Simulation summary

1. Zn3Ga2Te6 in C2: DFT (r2SCAN) ρ 5.55 g/cm³, energy above the convex hull of competing phases 12 meV/atom, cohesive energy Ec 2.65 eV atom⁻¹
2. δ-SrSiO3: DFT (r2SCAN) V/N 14 Å^3/atom [experiment: SrSiO3 (C2/c): volume = 14.92 Å³/atom (293 K, diffraction)]
3. Zr5Rh in Cmcm: DFT (r2SCAN) V/N 22 Å^3/atom
4. MgGaF5 in C2/c: hybrid DFT (HSE06) calculated smallest direct band-gap energy Eg,dir 8.21 eV, calculated band gap including spin-orbit coupling 8.21 eV
5. Tl3PmS3 in P21/m, (001) surface: r2SCAN+rVV10 specific surface energy 0.2 J/m²
6. MnCO3 in P2/c: r2SCAN+U calculated Eg 4.2 eV
7. PdO2 in P42/mnm: DFT (r2SCAN) (remark: the magnetic order is undecided) largest atom-resolved magnetic moment 0.05 μ_B, magnetization 0.05 T, magnitude of the spin polarization at the Fermi level 29 %, energy advantage of parallel spin alignment over the best alternative arrangement 0.0 meV per magnetic atom
8. MnAl3 in P42/mnm, (314) surface: DFT (r2SCAN) WF 4.1 eV
9. BaCu3S3 in Pm-3n: r2SCAN+rVV10 calculated Eg 0.0 eV
10. Fe3Pd13 in Amm2: PBEsol+DMFT at 600 K with a fixed double counting, paramagnetic Eg (DMFT, paramagnetic) 0.0 eV, largest unscreened (instantaneous) local moment along one axis within DMFT 3.20 μ_B, maximum persistent local magnetic moment along one axis in the paramagnetic state (DMFT) 3.10 μ_B
11. Li4Sr3Ge2N6 in C2/m: hybrid DFT (HSE06) calculated Eg 3.4 eV
12. Fe2CoAl in Immm, (011) surface: DFT (r2SCAN) specific surface energy 2.5 J/m²